Simulation summary

Task: estimate the DFT (PBEsol) result for double perovskite MoNiBa2O6 (space group #225).
Answer: largest local magnetic moment (spin contribution) 1.578 μB
Experiment gives it an ordered moment of 2.04 μB (for Ni, by neutron diffraction, on a powder).

Task: estimate the DFT (PBEsol) result for an atomically thin sheet of PbCr2GeI2.
Answer: largest local magnetic moment (spin contribution) 3.630 μB

Q: What does DFT (PBE) give for orthorhombic In11Ni6La5 (space group #65)?
A: The largest local magnetic moment (spin contribution) is 0.000 μB.

Q: What does r2SCAN meta-GGA give for AlNdO3 perovskite (space group #167) (remark: doubtful: the cell isn't fully relaxed)?
A: The largest local magnetic moment (spin contribution) is 2.665 μB.

Q: What does r2SCAN+rVV10 give for Mg7CuO8 (space group P2/m)?
A: The largest local magnetic moment (spin contribution) is 0.664 μB.

Q: What does LAK give for Zr2Mo2InTe8 (space group Imm2)?
A: The largest local magnetic moment (spin contribution) is 0.346 μB.

Q: What does PBE+U give for monoclinic V2CoO3F6 (space group #5)?
A: The largest local magnetic moment (spin contribution) is 3.040 μB.

Task: estimate the PBE+U result for monoclinic NiLi2Na4O4 (space group #11).
Answer: largest local magnetic moment (spin contribution) 1.780 μB